First-principles data

When a Se-on-P substitution (Se(P)) (next to 1 Al and 3 Ga) in Ga4InAlP4As2 in Cm (1 in 12) is calculated with PBE (remark: doubtful: it includes the strain energy of another functional's geometry), the energy of substitution is 0.63 eV.
When the (110) surface of fluorite-type CoSi2 in Fm-3m (5.6 Å film) is calculated with rev-vdW-DF2, the workfunction is 5.05 eV. As measured, CoSi2 (Fm-3m) has a work function of 4.55 eV (polycrystal).
We ran PET-MAD-S 1.6 (machine-learned potential) on K2TiF6 (potassium hexafluorotitanate(IV)) in P-3m1 and found that its volume per atom is 14.4 Å³ per atom. As measured, it has a volume of 14.63 Å³/atom (diffraction).
We ran LDA on the AuCoSi2(110) surface in Pmc2_1 (9.0 Å film) and found that its average DOS within approximately ±0.2 eV of the Fermi level is 0.391 states/eV per atom.
We ran PBEsol on SnTi2O6 in C222 (remark: doubtful) and found that its CBM effective mass is 1.56 m0.
When Zn2TeSe in P-4m2 is calculated with PBE, the a is 4.220 Å, the lattice parameter c is 5.949 Å, the mass per unit volume is 5.287 g/cm³, the mean NN distance is 2.553 Å and the mean nearest-neighbour (NN) distance of zinc for a coordination number of 4 is 2.583 Å.
We ran MACE-MPA-0+D3(BJ) (machine-learned potential) on Zn2GaAlIn2O8 in R3m and found that its B_0 is 162 GPa.
We ran optB88-vdW on the Ga4CaBaP4(11-20) surface in P-3m1 (3.9 Å film) (remark: doubtful: it includes the strain energy of another functional's geometry) and found that its E_surf is 0.70 J m⁻².
When the Mg5S4Te(100) surface in I-4m2 (4.1 Å film) is calculated with HSE06, the calculated minimum direct band gap is 2.020 eV.
We ran HSE06@PBE on argutite (germanium oxide) and found that its calculated minimum direct band gap is 3.624 eV. When it is measured, the band gap is 4.68 eV (rutile, 10 K, optical absorption).
We ran r2SCANh on a (010)-oriented surface of HfSiO4 (hafnium orthosilicate) in Cmmm (13.0 Å film) and found that its CBM depth below vacuum is 5.14 eV.
When Zr3TaSi4 in Pm is calculated with PBE, the average DOS within approximately ±0.4 eV of the Fermi level is 0.382 states/eV per atom.
When a neutral S vacancy in Janus SnSSe in P3m1 (27-atom cell) is calculated with HSE06@PBE, the calculated largest energy gap near the Fermi level is 0.856 eV and the calculated energy gap between occupied and unoccupied states is 0.856 eV. Experimentally, SnSSe (alloy, P-3m1) has a band gap of 1.59 eV (nanostructure, diffuse reflectance).
When the (100) surface of CoPdGe in P4/nmm (7.1 Å film) is calculated with r2SCAN (remark: doubtful: it includes the strain energy of another functional's geometry), the E_surf is 1.54 J m⁻².
We ran PBEsol on ScCu3 in I4/mmm (remark: doubtful: it includes the strain energy of another functional's geometry) and found that its heat of formation is -0.15 eV per atom.
When a 2D sheet of CdCl2 (cadmium(II) chloride) in P-4m2 (2 layers) is calculated with r2SCAN+rVV10, the orientationally averaged effective hole mass (harmonic average) is 1.345 m0.
We ran PET-MAD-S 1.6 (machine-learned potential) on Ag10P2S8ICl3 in Cm and found that its heat of formation is -0.39 eV per atom.
When Ge substituting for In in corundum-type In2O3 in R-3c (1 in 12) is calculated with r2SCAN, the a is 5.494 Å, the lattice parameter c is 14.53 Å, the mean distance between the dopant and its 6 nearest neighbours is 1.974 Å and the relative change in mean atomic volume is -1.271 %.
We ran PBE on the CoIrYSi2(100) surface in I-4m2 (6.0 Å film) and found that its workfunction is 4.27 eV.
When neutral Ti on the Al site (Ti(Al)) (next to 8 Al, 2 Ti and 2 W) in Al6WTi in C2/m (24-atom cell) is calculated with AM05, the average DOS within approximately ±0.4 eV of the Fermi level is 0.348 states/eV per atom.
When the LiNbO3-type lithium tantalate(11-20) surface (5.1 Å film) is calculated with PBE0@PBE, the calculated minimum direct band gap is 6.398 eV. As measured, bulk LiTaO3 (R3c) has a smallest direct gap of 4.9 eV (298 K).
We ran PBE on antiperovskite Ca3PbO in Pm-3m (remark: doubtful) and found that its longitudinal wave velocity of the polycrystalline aggregate is 4.674 km s⁻¹, its shear sound speed (polycrystalline) is 2.921 km s⁻¹ and its Debye temperature Θ_D from the average sound velocity is 336.2 K.
When AlGa2AsSb2 in I-4m2 is calculated with PBEsol, the a is 5.337 Å, the lattice parameter c is 9.000 Å, the mass per unit volume is 6.282 g/cm³, the mean NN distance is 2.747 Å and the smallest interatomic separation is 2.736 Å.
When a W-on-Mo substitution (W(Mo)) in MoHfLi2O6 in R3 (1 in 4) is calculated with PBEsol, the energy of substitution is -0.98 eV.
We ran MACE-MPA-0 (machine-learned potential) on the (010) surface of W3Mo in Cmmm (4.5 Å film) and found that its E_surf is 2.98 J m⁻².
When the PbSiO4(100) surface in Pmn2_1 (7.5 Å film) is calculated with PBE (remark: doubtful: it includes the strain energy of another functional's geometry), the E_surf is 0.35 J m⁻².
We ran PBE on the (11-20) surface of Na3Li3Bi2 in P-6m2 (13.0 Å film) and found that its mean NN distance is 2.966 Å, its slab thickness d between the centres of the outermost atoms is 11.23 Å and its smallest interatomic separation is 2.788 Å.
We ran PBEsol on the beta-silicon nitride(0001) surface (4.4 Å film) and found that its mean NN distance is 1.669 Å, its slab thickness d between the centres of the outermost atoms is 3.617 Å and its smallest interatomic separation is 1.612 Å.
When TaP4 in C2/c is calculated with PBEsol, the smallest interatomic separation is 2.200 Å.
We ran MACE-MPA-0 (machine-learned potential) on Zn2MgCdO4 in Amm2 and found that its shear sound speed (polycrystalline) is 2.340 km s⁻¹ and its Debye temperature Θ_D from the average sound velocity is 325.4 K.
We ran PET-OMat-S (machine-learned potential) on Co2Fe2Mn in Immm and found that its B_0 is 94 GPa.
We ran PBEsol on the (100) surface of Ni2GeSi in Pmn21 (8.4 Å film) and found that its workfunction is 4.80 eV.